Compound; Symmetry; Case; Method; V/N [A^3/atom]; observed
pyrochlore Y2Ru2O7; -; -; MACE-MPA-0 (machine-learned potential); 12.3; -
Ag2CeAs2; P-3m1, trigonal; -0.5% equibiaxial strain in (10-10); PBE; 22.3; -
In5AlN6; Pmm2, orthorhombic; -; PBE; 15.0; -
B12PbSn; P4/mmm, tetragonal; -; PBE; 10.7; -
FeNi3Si4; R3, rhombohedral; -; SevenNet-l3i5 (machine-learned potential); 11.3; -
SrPbNb2O6; P4/mmm, tetragonal; -; optB86b-vdW; 13.3; -
Al2TeS; Fmmm, orthorhombic; pressure: 1 GPa; PET-OMAD-S (machine-learned potential); 22.8; -
WMoSe4; P-3m1, trigonal; +4.5% equibiaxial strain in (0001); PBE+D3(BJ); 21.3; -
CsPbI3; I4/mcm, tetragonal; uniaxial strain ∥ [100]: +1.2%; AM05; 49.1; unstrained CsPbI3 (Pnma): volume = 47.46 Å³/atom (295 K, diffraction)
Na2CaOF2; P4/mmm, tetragonal; +1% equibiaxial strain in (001); PBEsol; 16.7; -
ScAlO3; R3; -1.5% biaxial strain in the (0001) plane; rigid-ion Morse (force field); 9.9; unstrained ScAlO3 (Pnma): volume = 9.30 Å³/atom (283 K, diffraction)
AlB3As4; P-43m, cubic; -; MACE-MPA-0 (machine-learned potential); 16.0; -
InGaSe3; P63/mmc, hexagonal; -; r²SCAN; 24.9; -
Si2CGe; R3m, rhombohedral; uniaxial strain ∥ [11-20]: -0.75%; PET-OMat-S (machine-learned potential); 15.3; -
rocksalt ZrC; -; uniaxial strain ∥ [001]: +1.5%; LDA; 12.6; unstrained ZrC (Fm-3m): volume = 12.98 Å³/atom (298 K, diffraction)
Ta3NbN4; Pmm2, orthorhombic; -; r²SCAN; 10.6; -
TaNbC2; P-6; -; SevenNet-0 (machine-learned potential); 12.3; -
rhombohedral BiAlO3; -; at 2.5 GPa, starting from the R3c structure; PET-OMAD-S (machine-learned potential); 10.8; -
BaSrTi2O6; Cm; -; MACE-MPA-0 (machine-learned potential); 12.9; -
rhombohedral LaGaO3; R-3c; -0.75% uniaxial strain along [0001]; r²SCAN+D4; 11.7; unstrained LaGaO3 (R-3c): volume = 11.91 Å³/atom (diffraction)
CdZn2S3; P3m1; +0.8% biaxial strain in the (0001) plane; Stillinger-Weber (force field); 21.6; -
RbAu4In2; I4/mcm, tetragonal; uniaxial strain ∥ [001]: +1.6%; r²SCAN; 23.8; unstrained RbAu4In2 (I4/mcm): volume = 23.06 Å³/atom (293 K, diffraction)
SrCaO2; Pnma, orthorhombic; -; rigid-ion Morse (force field); 15.9; -
Au2MnSn; Fm-3m, cubic; -; PBEsol; 17.9; -